Calculated properties

the study of doping limits (r²SCAN+rVV10, against HSE06's band edges) gives GeSi3HBr [P21/m] a n-type doping limit below the conduction-band bottom of -0.23 eV.
HSE06 hybrid DFT gives silver metaantimonate [C2/m] a computed least direct gap of 1.71 eV. Experiment gives AgSbO3 (Fd-3m) a band gap of 2.3 eV (powder, spectroscopic ellipsometry).
r2SCAN meta-GGA gives MoPt3 [C2/m] a shear modulus of 125 GPa and a Young's modulus of 327 GPa.
r²SCAN+rVV10 predicts that GaInRh2 (110) [P4/mmm] has a surface energy of 1.8 J/m2.